DFT results

* Cd8S6SeTe (R3m): DFT-PBEsol volume 26.2 A^3/atom
* Be2CdZnSe2S2 (C2): DFT-PBEsol volume 19.2 A^3/atom
* Ca2Ag6AlGa3 (P-6m2): DFT (r2SCAN) formation energy -0.23 eV per atom
* BaSr3Ag4Sb4 (C2/m): DFT-PBEsol formation energy -0.77 eV per atom
* SrZn2 (P4/nmm), on the lattice of SrAl2: OFR2 calculated energy gap 0.00 eV
* ScAl2Ga2N5 (R3m): MACE-MPA-0 (machine-learned potential) lowest ω_opt(Γ) (< 0 if imaginary) 61.72 cm^-1
* Ge13C (I-4m2), +1% biaxial strain in the (001) plane: DFT-PBEsol volume 21.3 A^3/atom
* SrCuAs (P63/mmc): DFT-PBEsol near-Fermi-level density of states (DOS, window half-width ≈ 0.2 eV) 0.106 states/eV per atom, G_VRH 44.99 GPa, Hill Young's modulus E_H 109.7 GPa, elastic constant C11 152.8 GPa, elastic constant C12 38.74 GPa, elastic constant C13 34.12 GPa
* Mg2NiAg (Fm-3m): MACE-MPA-0 (machine-learned potential) G_VRH 21.61 GPa, Hill Young's modulus E_H 58.70 GPa, elastic constant C11 78.44 GPa, elastic constant C12 63.99 GPa, elastic constant C44 43.18 GPa, Poisson's ratio (Voigt–Reuss–Hill average) 0.358
* Ca2In4SiGe3 (Cm): DFT-PBEsol calculated energy gap 0.00 eV
* Ba2SrSO6 (Fm-3m): optB88-vdW (remark: without LO-TO splitting) highest optical phonon frequency at Γ 696 cm^-1
* Sr2CaFe3Si6 (C2/m): DFT (r2SCAN) near-Fermi-level density of states (DOS, window half-width ≈ 0.4 eV) 0.651 states/eV per atom
* MgAg2Sn (P4/mmm): DFT (r2SCAN) cell parameter a 4.298 Å, lattice constant c 4.206 Å, ρ 7.668 g cm⁻³, average nearest-neighbor distance ⟨d_NN⟩ 3.007 Å
* ScGaAlN3 (I4mm): hybrid DFT (HSE06) calculated smallest direct gap 1.979 eV
* Si2CSn (Fmm2), +3.6% biaxial strain in the (001) plane: PBEsol0 (remark: doubtful) calculated smallest direct gap 1.006 eV
* tetragonal HfO2: r2SCAN+rVV10 volume 11.0 A^3/atom; vs observed: HfO2 (P21/c): volume = 11.53 Å³/atom (diffraction)